First-principles data

Ca2Ir3AuGe4 (P-4m2, #115), neutral xenon at an interstitial site (Xe_i), supercell of 30 atoms; HSEsol; mean density of states in a window of roughly ±0.4 eV centred on EF 0.334 states/eV per atom
YScCu (P4/nmm), neutral Cu-on-Sc antisite, 24-atom cell; HSE12s; mean density of states in a window of roughly ±0.4 eV centred on EF 0.905 states/eV per atom
MgLa2YO (P4/mmm, #123), neutral magnesium vacancy (VMg), supercell of 40 atoms; r²SCAN+SOC; mean density of states in a window of roughly ±0.4 eV centred on EF 0.843 states/eV per atom
VInO3 (R3c, #161); PBEsol; mean density of states in a window of roughly ±0.4 eV centred on EF 0.515 states/eV per atom; spin polarisation near the Fermi level 95.57 %; maximum local spin moment 1.792 μ_B; alloy formation enthalpy from the R-3c parent compounds In2O3 and V2O3 98.83 meV per atom
Pt2Au2Cu3 (P-1, #2), neutral platinum-on-gold antisite defect (PtAu), supercell of 28 atoms; SOGGA; mean density of states in a window of roughly ±0.4 eV centred on EF 0.510 states/eV per atom
Au4Ag (I4/mmm), Mg substituting for Ag, 1 in 5; r²SCAN+SOC; mean density of states in a window of roughly ±0.4 eV centred on EF 0.259 states/eV per atom
ZrTiSe4 (P2/m), Zn substituting for Ti, 1 in 4; r²SCAN+rVV10; mean density of states in a window of roughly ±0.4 eV centred on EF 0.351 states/eV per atom
Ir3Cu (P4/mmm, #123), neutral copper vacancy (VCu), supercell of 32 atoms; LDA; mean density of states in a window of roughly ±0.4 eV centred on EF 0.847 states/eV per atom
Co3NiSi8 (C2/m), neutral Si vacancy (site 4 of 4), 36-atom cell; PBEsol; mean density of states in a window of roughly ±0.4 eV centred on EF 0.300 states/eV per atom
Ti3AgS6 (P-31c), Br substituting for S, 1 in 24; r2SCAN; mean density of states in a window of roughly ±0.4 eV centred on EF 0.509 states/eV per atom
SrCaSiGeN2 (Pm); PBEsol; mean density of states in a window of roughly ±0.4 eV centred on EF 0.190 states/eV per atom
Mg5ZnIn2 (C2/m), neutral Zn-on-In antisite, 32-atom cell; HSE06; mean density of states in a window of roughly ±0.4 eV centred on EF 0.339 states/eV per atom
Ru2RhAl3 (P4/mmm), Au substituting for Rh, 1 in 4; HSE06; mean density of states in a window of roughly ±0.4 eV centred on EF 0.314 states/eV per atom
YPt2Cu (I4/mmm), Ta substituting for Y, 1 in 8; BEEF-vdW; mean density of states in a window of roughly ±0.4 eV centred on EF 0.354 states/eV per atom
Sn8Ge3Si5 (Pm), P substituting for Si (site 3 of 5), 1 in 10; HSE12s; mean density of states in a window of roughly ±0.4 eV centred on EF 0.112 states/eV per atom
Mg4PtSi2 (R-3m), Ag substituting for Pt, 1 in 4; LDA; mean density of states in a window of roughly ±0.4 eV centred on EF 0.330 states/eV per atom
USbBi (P4/nmm, #129), bismuth-site silver (AgBi), substituted fraction x = 1/8; PBEsol; mean density of states in a window of roughly ±0.4 eV centred on EF 2.240 states/eV per atom; total spin moment ms of the cell 0.001 μ_B; maximum local spin moment 1.947 μ_B
NbW3Se6Te2 (P3m1), S substituting for Te (site 1 of 2), 1 in 8; rVV10; mean density of states in a window of roughly ±0.4 eV centred on EF 0.291 states/eV per atom
SrCa3Rh (P-1, #2); r2SCAN; mean density of states in a window of roughly ±0.4 eV centred on EF 0.656 states/eV per atom
YPd4Al3 (R-3m, #166); N12; mean density of states in a window of roughly ±0.4 eV centred on EF 0.446 states/eV per atom
ordered SrNiSn1.75Si0.25 (Cm, #8); r2SCAN; mean density of states in a window of roughly ±0.4 eV centred on EF 0.470 states/eV per atom; G_VRH 35.18 GPa; VRH Young's modulus 89.70 GPa; highest phonon frequency at q = 0 for the cell used in the calculation 332.7 cm⁻¹; alloy formation enthalpy from the Cmcm parent compounds SrNiSi2 and SrNiSn2 16.65 meV per atom; Poisson's ratio (Voigt–Reuss–Hill average) 0.275
PtPdAuBi (F-43m, #216), neutral bismuth vacancy (VBi), supercell of 32 atoms; TM (remark: doubtful); mean density of states in a window of roughly ±0.4 eV centred on EF 0.469 states/eV per atom
PtBiSb (P213, #198), neutral platinum-on-bismuth antisite defect (PtBi), supercell of 24 atoms; LDA; mean density of states in a window of roughly ±0.4 eV centred on EF 0.337 states/eV per atom
Ca5GaGe2 (I4/mcm, #140), germanium-site indium (InGe), substituted fraction x = 1/8; r2SCAN; mean density of states in a window of roughly ±0.4 eV centred on EF 0.612 states/eV per atom
indium monoantimonide-IV (Cmcm, #63); r²SCAN-L; mean density of states in a window of roughly ±0.4 eV centred on EF 0.331 states/eV per atom
Cr3PtN (R-3m, #166); PBEsol (remark: not the ground state; doubtful); mean density of states in a window of roughly ±0.4 eV centred on EF 1.250 states/eV per atom
Si5C (Cmc21, #36), carbon-site nitrogen (NC), substituted fraction x = 1/6; vdW-DF-cx; mean density of states in a window of roughly ±0.4 eV centred on EF 0.117 states/eV per atom
Hf3Ge2 (P4/mbm, #127), germanium-site rhodium (RhGe), substituted fraction x = 1/12; PBEsol; mean density of states in a window of roughly ±0.4 eV centred on EF 0.704 states/eV per atom
Ca2ScRh7P3 (I-4m2), neutral P vacancy (5-fold site), 26-atom cell; r2SCAN; mean density of states in a window of roughly ±0.4 eV centred on EF 0.613 states/eV per atom
CaMn2Bi2 (P21/m, #11); PBEsol (remark: not the ground state); mean density of states in a window of roughly ±0.4 eV centred on EF 0.751 states/eV per atom; spin polarisation near the Fermi level -22.44 %; G_VRH 25.20 GPa; VRH Young's modulus 63.50 GPa; maximum local spin moment 3.498 μ_B; Poisson's ratio (Voigt–Reuss–Hill average) 0.260; vs measured: CaMn2Bi2 (trigonal CaAl2Si2-type, P-3m1): ordered moment 3.85 μB (for Mn, neutron diffraction)
TiAl3 (titanium trialuminide) (I4/mmm, #139), titanium-site zinc (ZnTi) (site 2 of 2), 25% Zn-doped; LAK; mean density of states in a window of roughly ±0.4 eV centred on EF 0.426 states/eV per atom
Sr3MgAl8 (R3m, #160), neutral strontium-on-magnesium antisite defect (SrMg), supercell of 48 atoms; r2SCAN; mean density of states in a window of roughly ±0.4 eV centred on EF 0.494 states/eV per atom